Computed values

Within DFT-PBEsol, orthorhombic Ge2ZrNbO6 (Pmm2, no. 25) is found to have a volume per atom of 13.4 Å³/atom.

monoclinic TiHf2Pb3O9 (Pm, no. 6) was studied in MACE-MPA-0+D3(BJ) (machine-learned potential), where its volume per atom equals 13.9 Å³/atom.

Within DFT-PBEsol, monoclinic HgCd7S8 (Cm, no. 8) (+1% biaxial strain in the (010) plane) is found to have a volume per atom of 25.1 Å³/atom.

cubic NiBa2SbO6 (Fm-3m, no. 225) was studied in PBE+U, where its volume per atom equals 14.1 Å³/atom.

Within PET-OMAD-S (machine-learned potential), orthorhombic Zr3HfSi4 (Pmmm, no. 47) is found to have a volume per atom of 17.4 Å³/atom.

In the lab, SiO2 (P3221) at ambient pressure shows a volume of 12.56 Å³/atom (diffraction). Within PBEsol+D3, SiO2 (Ibam) (at 8 GPa) is found to have a volume per atom of 9.8 Å³/atom.

hexagonal SbAsP2Cl2 (P-6m2, no. 187) was studied in PBE+D3(BJ), where its volume per atom equals 24.4 Å³/atom.

Within DFT-PBEsol, Sc2In2Al3N7 (Cm) is found to have a volume per atom of 10.5 Å³/atom.